Simulation summary

r2SCAN+rVV10 gives Ti3Cu3Sb4 (Fdd2) a ρ_calc of 7.11 g/cm^3, an energy above the convex hull of competing phases of 234 meV per atom, an energy of cohesion of 3.97 eV/atom and an electronic density of states at the Fermi level N(EF) of 0.43 per eV per atom. r²SCAN predicts that BaCaSb2Te5 (Cmcm) (no spin) has an average volume per atom of 35.4 Å³ per atom. r2SCAN+U predicts that NaCa5Ni4O12 (C2) has a B0 of 126 GPa. AFQMC on the volume (with the RPA's size correction) gives KNbF6 (Fm-3m) a V0 (AFQMC) of 22.86 Å³ per atom and a ΔV/V (AFQMC − DFT) of -2.9 %. Experimentally, KNbF6 (P-4c2) has a volume of 16.85 Å³/atom (diffraction). r²SCAN predicts that NbInSn (P4/nmm) has an enthalpy of formation of -0.02 eV/atom. r2SCAN+rVV10 predicts that ordered Hg0.4Cd0.6Se (P3_121) has a net magnetization of 0.00 μB per atom. r²SCAN gives TaCo6Ga (Fm-3m) an enthalpy of formation of 0.04 eV/atom. r²SCAN gives a (011)-oriented CaSn2O4 surface (Imma) a valence band maximum below the vacuum level of 3.67 eV. PBEsol+DMFT at 600 K with a fixed double counting gives Ti2Te3 (Pbcn) (double counting: fixed, bands: pbesol, kelvin: 600) a DMFT magnetic-ion character of the band-edge states (lesser of the two edge values, 0 if there is no gap or a broad band defines it) of 0.00 %. r²SCAN gives Cu5AlSi (P2_1/m) a ρ_calc of 7.40 g/cm^3, an energy of cohesion of 4.07 eV/atom and an electronic density of states at the Fermi level N(EF) of 0.245 per eV per atom. r²SCAN gives the (100) surface of PaFe2Al (Fm-3m) (remark: perhaps lowered by a distortion) a surface energy σ of 1.56 J/m². r2SCAN+U gives Zn2Ti2O5 (Cm) an enthalpy of formation of -2.48 eV/atom. r²SCAN predicts that Mn2Ni3Ga (C2/m) has a B0 of 162 GPa. r2SCAN+DMFT at 600 K, paramagnetic predicts that TiVN2 (Pmmn) has a DMFT gap in the paramagnetic phase of 0.0 eV. r2SCAN+rVV10 gives IrSbTe (P2_13) a ρ_calc of 11.06 g/cm^3, an energy above the convex hull of competing phases of -100 meV per atom and an energy of cohesion of 4.78 eV/atom. When IrSbTe (P213) is measured, the density is 11.2 g/cm³ (pyrite type, 298 K, ordered, X-ray density). r2SCAN+rVV10 gives BiRhRuO6 (P-31m) (remark: the magnetic order is undecided) a net magnetization of 0.11 μB per atom. r²SCAN gives Li3ZnGaS4 (Cm) (no spin) an average volume per atom of 18.6 Å³ per atom. vdW-DF-cx gives GeReS3 (P1) an enthalpy of formation of -0.47 eV/atom. r²SCAN predicts that the (010) surface of Sm2MoMn3Ge4 (C222) has a work function φ of 2.57 eV. r2SCAN+rVV10 predicts that Mo4Te3 (P4/nmm) has a ρ_calc of 8.80 g/cm^3, an energy above the convex hull of competing phases of 318 meV per atom, an energy of cohesion of 4.40 eV/atom and an electronic density of states at the Fermi level N(EF) of 0.65 per eV per atom. PBEsol+DMFT at 600 K with a fixed double counting gives Fe8Co2Al9Si (P4/m) (double counting: fixed, bands: pbesol, kelvin: 600) a DMFT magnetic-ion character of the band-edge states (lesser of the two edge values, 0 if there is no gap or a broad band defines it) of 0.00 %. r²SCAN predicts that V4Fe3Si (Fmm2) has a maximum magnetic moment on an individual atom of 1.37 μ_B, a magnetic polarization J of 0.06 T and an abs(P(EF)) of 15 %. r2SCAN+rVV10 gives Ga4BiAs3 (P-43m) a B0 of 64 GPa. r²SCAN predicts that SrMnGe (P4/nmm) has a maximum magnetic moment on an individual atom of 3.90 μ_B, a magnetic polarization J of 0.00 T, an abs(P(EF)) of 0.00 % and an energy advantage of parallel spin alignment over the best alternative arrangement of -201 meV per magnetic atom.